Calculated properties

Calculations on CaTiN2 [Pmmn] with HSE06 yield a calculated electronic band gap of 1.75 eV.
Calculations on Ti2AuAgAl2 [P-6m2] with PBEsol+DMFT yield a calculated electronic band gap of 0.00 eV.
With vdW-DF3-opt1, we obtain for Hf5Cr [Cmmm] a calculated electronic band gap of 0.00 eV.
With LDA, we obtain for V2Ni2PtPd [Pmm2] ((100) in-plane biaxial strain of -1.5%, no out-of-plane cell relaxation) a calculated electronic band gap of 0.00 eV.
Calculations on Zn2Mg2SeTe3 [R3m] with HSE06 yield a calculated electronic band gap of 2.41 eV.
Calculations on In2Al2N3P [Pmm2] with LDA yield a calculated electronic band gap of 0.00 eV.
With HSE12, we obtain for Co6Zn3Si2Ge [Cmmm] (-2% biaxial strain in the (001) plane) a calculated electronic band gap of 0.00 eV.
Calculations on Sn3GeO8 [P-4m2] (-1% (110) biaxial strain) with HSE06 yield a calculated electronic band gap of 2.92 eV.
Calculations on NaPtPS4 [I4/mcm] with HSE06 yield a calculated electronic band gap of 2.61 eV.
Calculations on CaMgAu2 [P4/mmm] with HSE06 yield a calculated electronic band gap of 0.00 eV.
Calculations on MgZn3S4 [P-43m] ((001) in-plane biaxial strain of -4.5%, no out-of-plane cell relaxation) with GW (G0W0@r2SCAN) yield a calculated electronic band gap of 4.26 eV. In experiments on Zn0.75Mg0.25S (alloy, P63mc), the band gap is 3.95 eV (film, 300 K, optical transmission).
With OFR2, we obtain for CdAg2VS4 [I-4] a calculated electronic band gap of 0.00 eV.
With AM05, we obtain for SrYSi [P4/nmm] (in the SrYGa lattice) a calculated electronic band gap of 0.00 eV.
Calculations on CsInS2 [R-3m] with DD-r2SCANH yield a calculated electronic band gap of 3.36 eV.
Calculations on BiTe2 [C2/m] with HSE06 yield a calculated electronic band gap of 0.33 eV.
With HSE06, we obtain for La3Cd2Sn2 [Immm] a calculated electronic band gap of 0.00 eV.
With r²SCAN, we obtain for VInO2 [R-3m] a calculated electronic band gap of 0.00 eV.
With HSE03, we obtain for LiGaTe2 [P3m1] a calculated electronic band gap of 0.19 eV. As measured, LiGaTe2 (chalcopyrite, I-42d) has a band gap of 2.41 eV (single crystal, 298 K).
Calculations on RbZn2BO3Cl2 [R32] (pressure: 6 GPa) with DD-RSH-CAM+SOC yield a calculated electronic band gap of 7.87 eV. In experiments on RbZn2BO3Cl2 (R32) at ambient pressure, the optical gap is 6.26 eV (UV absorption).
Calculations on SrRu2O6 [P-31m] ((0001) in-plane biaxial strain of -4.5%, no out-of-plane cell relaxation) with SCAN yield a calculated electronic band gap of 0.00 eV. Measurements on unstrained SrRu2O6 (P-31m) find a band gap of 0.4 eV (single crystal, 10 K, Ru L3 RIXS).
Calculations on MgZnSeS [Pna2_1] with revPBE0 yield a calculated electronic band gap of 4.18 eV.
Calculations on GaAlPBi [P-4m2] with HSE06 yield a calculated electronic band gap of 0.36 eV.
Calculations on Hf2MoIn [P4/mmm] (pressure: 2 GPa) with HSE06 yield a calculated electronic band gap of 0.00 eV.
Calculations on HfTiNb2Se8 [C2/m] with optPBE-vdW yield a calculated electronic band gap of 0.00 eV.